First-principles data

Crystal, Space group, Case, Method, Remark, Result, experiment
TiW, Pmmn, "neutral antisite Ti on the W sublattice (next to 12 Ti and 2 W), 32-atom supercell", HSE06, -, "near-Fermi-level density of states (DOS, window half-width ≈ 0.4 eV) 0.851 states/eV per atom", -
Ni3AgCoCuSn2, Pm, -, WC, -, "near-Fermi-level density of states (DOS, window half-width ≈ 0.4 eV) 0.842 states/eV per atom; spin polarization ratio near the Fermi energy -24.51 %; largest single-site spin moment (m_max) 0.768 μ_B", -
Ti3MnRh2, P4/mmm, "Ti-site Mo (14-fold site), site fraction 1/12", PBEsol, -, "near-Fermi-level density of states (DOS, window half-width ≈ 0.4 eV) 0.856 states/eV per atom", -
Ga4N3As, Pm, "neutral As monovacancy (site 1 of 2), 32-atom supercell", mBEEF, -, "near-Fermi-level density of states (DOS, window half-width ≈ 0.4 eV) 0.065 states/eV per atom", -
PtIn2, Fm-3m, "In-site Sc, site fraction 1/16", LDA, -, "near-Fermi-level density of states (DOS, window half-width ≈ 0.4 eV) 0.441 states/eV per atom", -
Fe3Ni20B6, Fm-3m, -, r2SCAN, -, "near-Fermi-level density of states (DOS, window half-width ≈ 0.4 eV) 0.685 states/eV per atom; spin polarization ratio near the Fermi energy -34.78 %; largest single-site spin moment (m_max) 3.439 μ_B", -
Sc3Pt2Zn9, C2/m, "neutral Pt monovacancy, 28-atom supercell", r2SCAN+SOC, -, "near-Fermi-level density of states (DOS, window half-width ≈ 0.4 eV) 0.501 states/eV per atom", -
Hf2Pt2Se5Te3, Pm, "neutral F interstitial, 24-atom supercell", PBEsol, -, "near-Fermi-level density of states (DOS, window half-width ≈ 0.4 eV) 0.239 states/eV per atom", -
Zr3TiTa6Si8, P1, -, r2SCAN+SOC, -, "near-Fermi-level density of states (DOS, window half-width ≈ 0.4 eV) 0.350 states/eV per atom", -
LaRu2AlO6, Pmn21, -, SG4, -, "near-Fermi-level density of states (DOS, window half-width ≈ 0.4 eV) 0.603 states/eV per atom", -
CaRu2C2, I4/mmm, "neutral antisite Ca on the Ru sublattice, 25-atom supercell", PBEsol, -, "near-Fermi-level density of states (DOS, window half-width ≈ 0.4 eV) 0.397 states/eV per atom", -
NbMo5PtAg, Pmm2, "Ag-site Au, site fraction 1/4", PBEsol, -, "near-Fermi-level density of states (DOS, window half-width ≈ 0.4 eV) 0.980 states/eV per atom", -
nine-layer rhombohedral BaRuO3, -, "Ru-site Zn (site 2 of 2), site fraction 1/6", r2SCAN, -, "near-Fermi-level density of states (DOS, window half-width ≈ 0.4 eV) 0.591 states/eV per atom", -
Sr2ScRuO6, C2/m, -, PBEsol, "not the ground state; doubtful: the moment doesn't fit the electron count, so bands are partly filled on this k-mesh", "near-Fermi-level density of states (DOS, window half-width ≈ 0.4 eV) 0.260 states/eV per atom; spin polarization ratio near the Fermi energy 33.77 %; largest single-site spin moment (m_max) 1.531 μ_B", "Sr2ScRuO6 (P21/c): ordered moment = 1.97 μB (for Ru, 3 K, neutron powder diffraction)"
YAu3, Pmmn, -, r2SCAN+rVV10, -, "near-Fermi-level density of states (DOS, window half-width ≈ 0.4 eV) 0.337 states/eV per atom", -
Ge5Si5C2, P1, "neutral C monovacancy (next to 1 Ge and 3 Si), 24-atom supercell", PBEsol, -, "near-Fermi-level density of states (DOS, window half-width ≈ 0.4 eV) 0.216 states/eV per atom", -
Mn4RuCo3, Pmmm, "Ru-site Ir, site fraction 1/4", r2SCAN, -, "near-Fermi-level density of states (DOS, window half-width ≈ 0.4 eV) 0.785 states/eV per atom; spin polarization ratio near the Fermi energy 61.42 %; net spin magnetic moment per cell 62.2 μ_B; largest single-site spin moment (m_max) 3.153 μ_B", -
1T-PtSe2, P-3m1, "Pt-site Mg, site fraction 1/9", optB88-vdW, -, "near-Fermi-level density of states (DOS, window half-width ≈ 0.4 eV) 0.294 states/eV per atom", -
Hf2Nb2VC5, R3m, "vanadium-site Ti, site fraction 1/4", SCAN+rVV10, -, "near-Fermi-level density of states (DOS, window half-width ≈ 0.4 eV) 0.315 states/eV per atom", -
La9In3N2, P-3m1, "N-site O, site fraction 1/4", PBEsol, -, "near-Fermi-level density of states (DOS, window half-width ≈ 0.4 eV) 0.921 states/eV per atom", -
Hf2V3Fe, R-3m, "Zr substituting for Hf, 1 in 8", PBEsol, -, "near-Fermi-level density of states (DOS, window half-width ≈ 0.4 eV) 1.034 states/eV per atom", -
MgScSe2, P-3m1, -, HSE06, -, "near-Fermi-level density of states (DOS, window half-width ≈ 0.4 eV) 0.280 states/eV per atom", -
AuSn3Sb2, I4/mmm, "Sn-site Ge (next to 4 Au and 2 Sb), site fraction 1/15", r2SCAN+SOC, -, "near-Fermi-level density of states (DOS, window half-width ≈ 0.4 eV) 0.432 states/eV per atom", -
MgScS2, R-3m, "neutral Mg monovacancy, 28-atom supercell", HSE06, -, "near-Fermi-level density of states (DOS, window half-width ≈ 0.4 eV) 0.311 states/eV per atom", -
L12 TaRh3, Pm-3m, -, BLYP, -, "near-Fermi-level density of states (DOS, window half-width ≈ 0.4 eV) 0.646 states/eV per atom", -
Ba2Ga3Si, Fmmm, "Si-site Cu, site fraction 1/4", GAM, -, "near-Fermi-level density of states (DOS, window half-width ≈ 0.4 eV) 0.662 states/eV per atom", -
C16 Al2Cu, -, "Al-site Li, dopant: Li, 6.25%", HSE06, -, "near-Fermi-level density of states (DOS, window half-width ≈ 0.4 eV) 0.292 states/eV per atom", -
Sc3Au2Ga4, C2/m, "Ga-site Zn (next to 1 Au and 2 Ga), site fraction 1/16", PBEsol, -, "near-Fermi-level density of states (DOS, window half-width ≈ 0.4 eV) 0.507 states/eV per atom", -
Pd2Cu, I4/mmm, -, LDA, -, "near-Fermi-level density of states (DOS, window half-width ≈ 0.4 eV) 1.183 states/eV per atom", -
Zr2PtAu3, P4mm, "Hf substituting for Zr (next to 6 Au and 4 Pt), 1 in 8", PBEsol, -, "near-Fermi-level density of states (DOS, window half-width ≈ 0.4 eV) 0.398 states/eV per atom", -
Y3PbC, Pm-3m, "Pb-site Ge, site fraction 1/8", r2SCAN, -, "near-Fermi-level density of states (DOS, window half-width ≈ 0.4 eV) 0.421 states/eV per atom", -
MgTaRu2, Fm-3m, "Ta-site Hf, dopant: Hf, 12.5%", v2-sregTM, -, "near-Fermi-level density of states (DOS, window half-width ≈ 0.4 eV) 0.750 states/eV per atom", -